{"formula": "BaRhO6I", "sg": "P312", "xc": "TASK", "reciprocal of the direction-averaged inverse hole effective mass [mₑ]": 4.503}
{"formula": "BaZnSb2", "sg": "P4/nmm, No. 129", "case": "+2.4% (001) biaxial strain", "xc": "HSE12s", "volume per atom [A^3/atom]": 31}
{"formula": "Sr2CdO3", "sg": "I4/mmm", "xc": "r²SCAN", "remark": "doubtful", "reciprocal of the direction-averaged inverse hole effective mass [mₑ]": 1.345}
{"formula": "KNa2Ag3O6", "sg": "C2/m, No. 12", "xc": "GGA-PBEsol", "ΔE_f [eV/atom]": -0.7}
{"formula": "Zn2Pb2GeO8", "sg": "C2/m, No. 12", "xc": "LDA", "volume per atom [A^3/atom]": 12}
{"formula": "Ga2ScB2N5", "sg": "R3m", "xc": "PET-MAD-S 1.6 (machine-learned potential)", "lowest Γ-point phonon frequency excluding acoustic modes (imaginary reported as negative) [cm⁻¹]": -48.20}
{"formula": "SiO2 (silica)", "sg": "I41/amd, No. 141", "xc": "MACE-MPA-0 (machine-learned potential)", "volume per atom [A^3/atom]": 20, "expt.": "SiO2 (P3221): volume = 13.03 Å³/atom (diffraction)"}
{"formula": "PoSe2", "sg": "R-3m", "case": "+3% uniaxial strain along [1-100], other dimensions held", "xc": "HSE", "calculated lowest direct band-gap energy E_dir [eV]": 0.776}